DFT results

nitrogen in P-1 / DFT-LDA / calculated bandgap energy 5.8 eV; vs experimental value: N2 (Pa-3): optical gap 8.5 eV (film, 6 K, VUV absorption)
K₂GeSnBi₂ in P3m1 / GGA-PBEsol / isotropic shear modulus μ (Hill approximation) 12.50 GPa / E_Hill 31.67 GPa / elastic constant C11 43.79 GPa / elastic constant C12 17.06 GPa / elastic constant C13 13.61 GPa / elastic constant C33 31.13 GPa
W₂Ti₂Te₅Se₃ in Pm / rVV10 / ΔHf -0.4 eV/atom
Rb₂CaCl₄ in I4/mmm / LDA+U / calculated minimum direct band gap 4.619 eV
Cu₂Co₂PtNi in P4/mmm, (001) plane strained biaxially by -0.5% / r²SCAN / net magnetic moment μ 0.7 μB/atom
Ga₂Al₂In₃P₇ in Imm2 / GGA-PBEsol / static dielectric constant 13
BaLa in Cmmm / r²SCAN / lowest optical-branch frequency at the BZ center (negative for an imaginary mode) 14.73 cm⁻¹
V₆CN₂ in P-31m / GGA-PBEsol (remark: without LO-TO splitting) / maximum zone-center phonon frequency (no LO-TO splitting) 714 cm⁻¹
Sc₃NiAu₂ in P4/mmm / GGA-PBEsol (remark: doubtful) / unscreened plasma frequency along c 4.666 eV
Mg₃VO₄ in P2/c, (100) plane strained biaxially by -1.2% / HSE / volume 9 Å³/atom
HgGa₂S₂Se₂ in C2, pressure: 3 GPa / r²SCAN (remark: doubtful: two programs disagree under PBEsol) / minimum first-shell distance around Ga 2.269 Å
BaSbAuTe₃ in P2₁/m / GGA-PBEsol / volume 32 Å³/atom
magnesium hexafluorostannate in P312 / PET-MAD-S 1.6 (machine-learned potential) / ΔHf -3.2 eV/atom
AuPd₂Sn in P4/mmm / GGA-PBEsol / calculated bandgap energy 0.0 eV
YSnN₂ in R-3m / MS-PBEl / ΔHf -0.4 eV/atom
CaAuAs in P-6m2, +1.5% uniaxial strain along [1-100] / GGA-PBEsol / lowest optical-branch frequency at the BZ center (negative for an imaginary mode) 24.10 cm⁻¹
CsTaOCl₄ in C2 / GGA-PBEsol / static dielectric constant 8
Sr₂CaInC in P4/mmm / GGA-PBEsol / ΔHf 0.1 eV/atom
MgCu2GeTe4 in I-42m / HISS / calculated bandgap energy 1.3 eV
Li₂HgSnSeTe₃ in Cm / GGA-PBEsol (remark: doubtful) / average electron effective mass 0.17 m_e
indium(III) oxide in Pbcn, -1.5% uniaxial strain parallel to [010] / DFT-LDA / calculated bandgap energy 0.8 eV; vs experimental value: unstrained In2O3 (phase not stated): optical gap 3.7 eV (direct)
Fr2MnI6 in Fm-3m / GGA-PBEsol / net magnetic moment μ 0.3 μB/atom
Ge₂S₃Se in Pm, (100) plane strained biaxially by +2% / HSE / calculated bandgap energy 0.9 eV
HfZrCo2Zn in Imm2 / DFT-LDA / DOS near EF (about ±0.2 eV) 0.889 states/eV per atom
GaGeBi in R-3m / DFT-LDA (remark: without LO-TO splitting) / maximum zone-center phonon frequency (no LO-TO splitting) 248 cm⁻¹
TiMnRhSi in F-43m / r²SCAN / lowest optical-branch frequency at the BZ center (negative for an imaginary mode) 272.0 cm⁻¹
MnNi2 in Fd-3m / HSEsol (remark: not the ground state) / calculated bandgap energy 0.0 eV
KLi2BiS4 in I-42m / GGA-PBEsol / elastic constant C13 17.53 GPa / elastic constant C33 26.29 GPa / elastic constant C44 13.31 GPa / VRH Poisson's ratio 0.285 / aggregate compressional wave velocity VP 3.575 km/s / S-wave velocity of the polycrystalline material 1.958 km/s
NiBi₂ in C2/m, pressure: 0.5 GPa / r²SCAN / DOS near EF (about ±0.2 eV) 0.448 states/eV per atom
Ti3MoSi2 in Fmm2, -1% uniaxial strain along [010] / GGA-PBEsol / volume 15 Å³/atom
V2Ru in P-3m1, on the lattice of Ta2Ru / SCAN / DOS near EF (about ±0.2 eV) 0.644 states/eV per atom
BaAgZn₂ in R-3m / PET-OMAD-S (machine-learned potential) / bulk modulus B0 41 GPa